TiMoN$_2$ (P6$_3$/mmc, no. 194) was studied in HSE06, where its total magnetic moment per atom equals 0.12 μ_B/atom.

Within r²SCAN+rVV10, thorium triselenide (P2$_1$/m, no. 11) is found to have a total magnetic moment per atom of 0.00 μ_B/atom.

Within r²SCAN, C14 ScFe$_2$ (P6$_3$/mmc, no. 194) is found to have a total magnetic moment per atom of 1.14 μ_B/atom. Experiment gives ScFe2 (P63/mmc) a net moment of 0.967 μB/atom (at 4.2 K, by magnetometry).

Within r²SCAN+rVV10, thulium nickel arsenide (TmNi₃As₂) (Pmmn, no. 59) (remark: 4f moments left out) is found to have a total magnetic moment per atom of 0.00 μ_B/atom.

Th$_2$Zr$_2$N$_3$ (C2/m, no. 12) was studied in r²SCAN, where its total magnetic moment per atom equals 0.00 μ_B/atom.

Within r²SCAN, Ba2VN3 (Cmce) is found to have a total magnetic moment per atom of 0.00 μ_B/atom.

Sc$_{20}$O$_{19}$ (I4/m, no. 87) was studied in r²SCAN, where its total magnetic moment per atom equals 0.00 μ_B/atom.

Within r²SCAN+U, ZnScMo$_3$O$_8$ (Cc, no. 9) (remark: the magnetic order is undecided) is found to have a total magnetic moment per atom of 0.00 μ_B/atom.